Computed values

When Hf2O (P-31m, trigonal) is calculated with r2SCAN, the mean atomic volume is 15.3 Å^3/atom.
When Hg2GeTe4 (I-4, tetragonal) is calculated with r2SCAN+rVV10, the mean atomic volume is 32.7 Å^3/atom.
When TaSc3N4 (P63/mmc, hexagonal) is calculated with r2SCAN, the mean atomic volume is 11.0 Å^3/atom.
We ran r2SCAN+U on Ca2FeMo3O12 (I41/a) and found that its mean atomic volume is 12.3 Å^3/atom.
When Sn2Nb5Ti (P-4m2, tetragonal) is calculated with r2SCAN, the mean atomic volume is 18.6 Å^3/atom.
We ran r2SCAN+rVV10 on Bi6SnPbLi2 (R3m, rhombohedral) and found that its mean atomic volume is 31.3 Å^3/atom.
We ran HSE06 on Al2Mg3BaSi2O10F2 (C2, monoclinic) and found that its mean atomic volume is 12.3 Å^3/atom.
In experiments on GdB3O6 (C2/c), the volume is 9.81 Å³/atom (diffraction). We ran r2SCAN on GdB3O6 (gadolinium metaborate) (Ibam, orthorhombic) and found that its mean atomic volume is 10.1 Å^3/atom.
We ran r2SCAN on GaNi8Co7 (P4/mmm, tetragonal) and found that its mean atomic volume is 10.8 Å^3/atom.
We ran r2SCAN on Ag9Ti4C3 (R-3m, rhombohedral) and found that its mean atomic volume is 15.0 Å^3/atom.
Experiment gives ZrB2 (P6/mmm) a volume of 10.18 Å³/atom (diffraction). When AlB2-type zirconium diboride is calculated with r2SCAN, the mean atomic volume is 10.3 Å^3/atom.
When spinel Al2MgSe4 is calculated with r2SCAN+rVV10, the mean atomic volume is 22.0 Å^3/atom.
We ran r2SCAN+rVV10 on RaPo (Fm-3m, cubic) and found that its mean atomic volume is 49.6 Å^3/atom.
We ran HSE06 on Ir5Ag3S9 (P31m, trigonal) and found that its mean atomic volume is 19.1 Å^3/atom.
When TlBiSe2 (thallium bismuth selenide) (R-3m, rhombohedral) is calculated with HSEsol, the mean atomic volume is 29.0 Å^3/atom.
We ran r2SCAN on WK12O6 (P21/c, monoclinic) and found that its mean atomic volume is 34.4 Å^3/atom.